First-principles data

At the r²SCAN+rVV10 level, monoclinic K2PmHoTe4 [P2/m] shows a volume of 35 Å³ per atom.

According to r²SCAN, tetragonal Ba2Au4ZnGe3 [P-4m2] has a volume of 23 Å³ per atom.

Measurements on Ag3CuS2 (I41/amd) find a volume of 18.41 Å³/atom (diffraction). At the r²SCAN+rVV10 level, rhombohedral Ag3CuS2 [R-3m] shows a volume of 24 Å³ per atom.

According to r²SCAN, tetragonal Sc2Rh4Ir2C [I4/mmm] has a volume of 14 Å³ per atom.

At the r²SCAN level, monoclinic La3NiPd2 [P21/m] shows a volume of 25 Å³ per atom.

At the r²SCAN level, triclinic Pt4Cu5Ge [P-1] shows a volume of 13 Å³ per atom.

At the r²SCAN level, tetragonal KPaO2Se [P4mm] shows a volume of 21 Å³ per atom.

When Pb2V2O5(SeO3)2 (P-1) is measured, the volume is 14.04 Å³/atom (293 K, diffraction). According to r²SCAN, triclinic Pb2V2O5(SeO3)2 [P-1] has a volume of 14 Å³ per atom.

According to r²SCAN+rVV10, RbTl2Sn2Cl7 [Imm2] has a volume of 33 Å³ per atom.

According to r²SCAN, monoclinic FeCoPd2 [Cm] has a volume of 13 Å³ per atom.

According to r²SCAN, tetragonal Fe3Al5 [P4/mmm] has a volume of 12 Å³ per atom.

According to r²SCAN, MgPd2In3 [Cmcm] has a volume of 21 Å³ per atom.

According to r²SCAN+U, RbYPuBr6 [P-31c] has a volume of 41 Å³ per atom.

According to r²SCAN, CaPtSn [Pnma] has a volume of 22 Å³ per atom.

According to r²SCAN, orthorhombic MnPd5Au2 [Pbam] has a volume of 16 Å³ per atom.

At the r²SCAN level, trigonal CaPuPd2P2 [P-3m1] shows a volume of 19 Å³ per atom.

At the r²SCAN level, trigonal BaPtIrO6 [P312] shows a volume of 15 Å³ per atom.

According to r²SCAN+U, monoclinic Rb2KCeCl6 [P21/c] has a volume of 34 Å³ per atom.

At the r²SCAN+rVV10 level, trigonal KNaCeCl6 [P-31c] shows a volume of 31 Å³ per atom.

At the r²SCAN+U level, monoclinic Na2FeOsO6 [C2/m] shows a volume of 11 Å³ per atom.

At the r²SCAN level, tetragonal Sc5CoRu4 [P4/mmm] shows a volume of 16 Å³ per atom.

At the r²SCAN+rVV10 level, monoclinic Pd2Te3Se [C2/m] shows a volume of 25 Å³ per atom.

At the r²SCAN+rVV10 level, K2PdPo2 [Immm] shows a volume of 34 Å³ per atom.

At the r²SCAN+U level, tetragonal Ba4UTi3O12 [I4/mmm] shows a volume of 14 Å³ per atom.

At the r²SCAN level, Ti2Ta4Ge3C3 [C2/c] shows a volume of 14 Å³ per atom.

At the r²SCAN+U level, Ni3OF5 [Pmn21] shows a volume of 11 Å³ per atom.

According to r²SCAN, tetragonal Ni3RhPt12 [P4/mmm] has a volume of 14 Å³ per atom.

At the r²SCAN+rVV10 level, monoclinic Sr3Pd2Sb4 [C2/m] shows a volume of 27 Å³ per atom.

At the r²SCAN+U level, rhombohedral Ni3FeSn2(PO4)6 [R3] shows a volume of 12 Å³ per atom.

According to r²SCAN, rhombohedral Zr6Fe7 [R-3m] has a volume of 16 Å³ per atom.

At the r²SCAN+rVV10 level, monoclinic Cs2PuI2Cl4 [C2/m] shows a volume of 37 Å³ per atom.

When PtAl2 (Fm-3m) is measured, the volume is 17.20 Å³/atom (diffraction). According to r²SCAN, PtAl2 [Pnma] has a volume of 15 Å³ per atom.